Computed values

PBEsol run on Na3Au2 (P4/mmm), at 2 GPa finished: a-axis length = 3.649 Å, c-axis lattice parameter = 15.75 Å, ρ = 7.331 g/cm3, mean nearest-neighbor separation = 2.933 Å, first-shell ⟨d⟩ at the Au site = 2.948 Å
PBEsol run on SiO2 (Pna21), +1.2% uniaxial strain along [010] finished: a-axis length = 5.104 Å, cell parameter along the b axis = 7.153 Å, c-axis lattice parameter = 5.064 Å, ρ = 2.159 g/cm3, mean nearest-neighbor separation = 1.620 Å, smallest first-neighbour distance of oxygen = 1.619 Å [experiment: unstrained SiO2 (phase not stated): density = 2.65 g/cm³ (crystalline)]
PBEsol run on Cr3Fe3GaBi (Pm), -4.5% uniaxial strain along [100], other dimensions held finished: density of states within about 0.2 eV of the Fermi energy = 0.897 states/eV per atom, spin polarization near EF = 11.93 %, largest single-site spin moment (m_max) = 1.829 μB, uniaxial stress (tension positive) = -12.65 GPa
rigid-ion Morse (force field) run on Sr2TiSnO6 (Fm-3m), +1% biaxial strain in the (001) plane finished: cell volume per atom = 12.9 Å³ per atom
vdW-DF2 run on K2SbNbO6 (Pm) finished: average electron effective mass = 0.25 m₀
PBE run on LaLuAl2O6 (R3) finished: a-axis length = 5.333 Å, c-axis lattice parameter = 13.13 Å, ρ = 7.145 g/cm3, mean nearest-neighbor separation = 1.987 Å, smallest first-neighbour distance of aluminum = 1.900 Å, maximum distance from Al to its first-shell neighbors = 1.958 Å
PBE0@PBE run on cotunnite-type calcium fluoride finished: computed electronic band gap = 10.43 eV [experiment: CaF2 (Fm-3m): optical gap = 11.11 eV (single crystal, synchrotron normal-incidence reflectance)]
PBEsol run on KMgSb (P4/nmm) (remark: without LO-TO splitting) finished: highest optical phonon frequency at Γ = 266 cm-1
r2SCAN run on arsenic telluride (As2Te3), 2D sheet, +1.5% uniaxial strain along a shortest lattice vector finished: total energy per atom referenced to zero strain = 1.512 meV atom⁻¹, uniaxial stress (tension positive) = 0.777 N/m
PBEsol run on HfSnSe2Te2 (P-6m2), at 3 GPa finished: density of states within about 0.2 eV of the Fermi energy = 0.404 states/eV per atom
PBEsol run on HfZrTiN3 (P-3m1), P-3m1 order with 0% unlike pairs finished: density of states within about 0.4 eV of the Fermi energy = 0.336 states/eV per atom, ΔE vs. P3m1 order = 3.695 meV atom⁻¹
LDA run on Fe3Ni4Pt (I4/mmm) finished: density of states within about 0.2 eV of the Fermi energy = 0.909 states/eV per atom, spin polarization near EF = -43.81 %, largest single-site spin moment (m_max) = 2.692 μB
r2SCAN run on Sn2Si3C4Ge (Cm), +3% biaxial strain in the (001) plane (remark: doubtful: the k-mesh, or the interpolation on it, may be too coarse) finished: smallest first-neighbour distance of germanium = 2.281 Å, maximum distance from Ge to its first-shell neighbors = 2.369 Å
PBEsol run on Be3Mn (Pm-3m) finished: density of states within about 0.2 eV of the Fermi energy = 0.471 states/eV per atom, Fermi velocity averaged over the Fermi surface = 3.205 10⁵ m/s, spin polarization near EF = 48.27 %, largest single-site spin moment (m_max) = 1.031 μB
r2SCAN run on Ni4SiGe3 (Pm) finished: cell volume per atom = 12.9 Å³ per atom
PBE run on Ga5Al2P2As5 (R3m), +3% uniaxial strain along [1-100], other dimensions held finished: total energy per atom referenced to zero strain = 7.716 meV atom⁻¹, uniaxial stress (tension positive) = 3.658 GPa
PBEsol run on L12 NbIr3, on the lattice of ZrIr3 finished: density of states within about 0.2 eV of the Fermi energy = 0.428 states/eV per atom, Fermi velocity averaged over the Fermi surface = 5.626 10⁵ m/s
LDA (VWN) run on α-MgH2 (P42/mnm) finished: computed electronic band gap = 3.34 eV
SevenNet-0 (machine-learned potential) run on Ag3Co3Sn2 (P4mm) finished: formation energy = 0.09 eV per atom
PBE+D3(BJ) run on Hf2SSe2Te (Cm) finished: formation energy = -1.29 eV per atom
PET-MAD-S 1.6 (machine-learned potential) run on TlAlBi2 (P4/mmm) finished: cell volume per atom = 28.5 Å³ per atom
PET-MAD-S 1.6 (machine-learned potential) run on HfZrSi2O8 (I-4m2), +1.6% biaxial strain in the (001) plane, other dimensions held finished: total energy per atom referenced to zero strain = 8.003 meV atom⁻¹, avg. in-plane stress (+ = tension) = 7.012 GPa
r2SCAN run on KMnTiF7 (Cmcm) finished: largest single-site spin moment (m_max) = 4.610 μB
PET-MAD-S 1.6 (machine-learned potential) run on TaMoC2 (P4/mmm) finished: elastic stiffness c44 = 75.58 GPa